{"formula": "TiMoC2", "sg": "R-3m", "xc": "DFT-PBE", "enthalpy of formation [eV per atom]": -0.5}
{"formula": "PbCaTi2O6", "sg": "R3m", "case": "-2% biaxial strain in the (0001) plane", "xc": "DFT-PBEsol", "ε⊥ (normal to the (0001) plane) [%]": 1.492}
{"formula": "ordered W0.5Mo0.5Te2", "sg": "P-6m2", "xc": "HSEsol", "calculated bandgap energy [eV]": 1.1}
{"formula": "ordered Hf0.75Zr0.25O2", "sg": "Cmmm", "case": "at 5 GPa", "xc": "DFT-r2SCAN", "remark": "doubtful", "me* [m₀]": 0.97}
{"formula": "ordered Cd0.6Zn0.4O", "sg": "R-3m", "case": "+2% uniaxial strain along [0001]", "xc": "DFT-r2SCAN", "calculated direct band gap [eV]": 0.533, "experiment": "Cd0.6Zn0.4O (alloy, Fm-3m): smallest direct gap 2.7 eV (film)"}
{"formula": "Mo3TaS6Se2", "sg": "P3m1", "case": "-4.5% biaxial strain in the (0001) plane, other dimensions held", "xc": "PBE+D3(BJ)", "electronic density of states near the Fermi level (within about 0.4 eV) [states/eV per atom]": 0.200, "strain energy per atom [meV/atom]": 67.46, "average in-plane stress (tensile positive) [GPa]": -14.24}
{"formula": "NbTi3Si4", "sg": "Pmmm", "xc": "DFT-PBE", "enthalpy of formation [eV per atom]": -0.5}
{"formula": "Mg4Sn3SiN8", "sg": "P3m1", "xc": "MS2", "calculated bandgap energy [eV]": 0.0}
{"formula": "L12 Au3Ni", "case": "at 2 GPa", "xc": "DFT-PBEsol", "volume [Å^3/atom]": 15}
{"formula": "ordered In0.5Al0.5N", "sg": "P3m1", "case": "+0.75% biaxial strain in the (0001) plane", "xc": "GW (G₀W₀@PBE)", "calculated bandgap energy [eV]": 2.1, "experiment": "In0.5Al0.5N (alloy, wurtzite, P63mc): optical gap 2.56 eV (film, sputtered on sapphire, degenerate n-type 10^20-10^21 cm-3, Burstein-Moss shifted)"}
{"formula": "RbYCr2O6", "sg": "P4/mmm", "case": "-3.6% uniaxial strain along [100]", "xc": "DFT-PBE", "volume [Å^3/atom]": 11}
{"formula": "dicobalt carbide", "sg": "Pnnm", "case": "+3.6% biaxial strain in the (001) plane, other dimensions held", "xc": "DFT-PBE", "electronic density of states near the Fermi level (within about 0.2 eV) [states/eV per atom]": 1.087, "strain energy per atom [meV/atom]": 37.01, "average in-plane stress (tensile positive) [GPa]": 16.02}